titanium vanadium molybdenum nitride Ti2VMoN2 [Imm2, No. 44]
functional: LDA
remark: doubtful: it includes the strain energy of another functional's geometry
formation energy from the elements: -1.2 eV/atom

CsLi2Bi intermetallic [Pmmn, No. 59]
functional: HSE06
formation energy from the elements: -0.6 eV/atom

O2Si [Ibam, No. 72]
functional: LDA
remark: doubtful: it includes the strain energy of another functional's geometry
formation energy from the elements: -3.0 eV/atom
experiment: O2Si (P3221): formation enthalpy -910.6 kJ/mol, or -3.146 eV/atom (298.15 K, CODATA key value)

AsGaSSe3 [P1, No. 1]
functional: PBEsol
formation energy from the elements: -0.2 eV/atom

Rh2CuAl4 intermetallic [P4/mmm, No. 123]
functional: HSE06
remark: doubtful: it includes the strain energy of another functional's geometry
formation energy from the elements: -0.8 eV/atom

CdN2Si [I-4m2, No. 119]
functional: r2SCAN
formation energy from the elements: 0.4 eV/atom

RhNi2Co3 intermetallic [P4/mmm, No. 123]
functional: MACE-MPA-0 (machine-learned potential)
formation energy from the elements: 0.1 eV/atom

CoGe2Si2Ti [R3m, No. 160]
functional: HSE06
formation energy from the elements: -0.2 eV/atom

YRhAgZn intermetallic [F-43m, No. 216]
functional: r2SCAN
formation energy from the elements: -0.4 eV/atom

ScAg intermetallic [Cmcm, No. 63]
functional: PBEsol
formation energy from the elements: -0.3 eV/atom
experiment: ScAg (Pm-3m): formation enthalpy -52.5 kJ/mol

CaY2SnO [P4/mmm]
functional: r2SCAN
formation energy from the elements: -1.6 eV/atom

potassium lithium indium chloride K2LiInCl6 [P-3m1, No. 164]
functional: PBEsol
formation energy from the elements: -1.7 eV/atom